Simulation summary

Q: What does PBEsol give for MoW₂Nb₂ (space group Cm) ((001) in-plane biaxial strain of +3%)?
A: The volume is 16.7 Å³/atom.

Task: estimate the PBEsol result for PbSi3C2Ge2 (space group P3m1).
Answer: volume 16.1 Å³/atom

Task: estimate the r2SCAN result for Zr2TaMoSi4 (space group Pmm2).
Answer: volume 16.8 Å³/atom

Measurements on S (Fddd) find a volume of 25.76 Å³/atom (298 K, diffraction).
Task: estimate the PET-MAD-S 1.6 (machine-learned potential) result for sulphur (S) (space group P3₁21).
Answer: volume 27.6 Å³/atom

Task: estimate the MACE-MPA-0 (machine-learned potential) result for MoTaO₄ (space group P2₁/c).
Answer: volume 11.4 Å³/atom

Q: What does LDA give for ordered Na₀.₅Li₀.₅Br (space group P4/mmm)?
A: The volume is 21.9 Å³/atom.

Q: What does PBEsol give for Cu5ZnO6 (space group P-3m1)?
A: The volume is 9.2 Å³/atom.

Experimentally, unstrained Ni4B3 (Pnma) has a volume of 8.36 Å³/atom (diffraction).
Task: estimate the PBEsol result for orthorhombic Ni₄B₃ ((001) in-plane biaxial strain of -2%).
Answer: volume 8.0 Å³/atom

Q: What does r2SCAN give for PdPt₃GeSi₃ (space group Pm) ([010] axis strained uniaxially by +2%)?
A: The volume is 15.5 Å³/atom.

Task: estimate the WC result for Hf₂ZrPb₃O₉ (space group Pmm2).
Answer: volume 14.2 Å³/atom

Task: estimate the PBE result for GeSi5N8 (space group Pm) (-1.2% biaxial strain in the (001) plane).
Answer: volume 10.8 Å³/atom

Task: estimate the Stillinger-Weber (force field) result for ZnHgCdSe₃ (space group P3m1).
Answer: volume 26.0 Å³/atom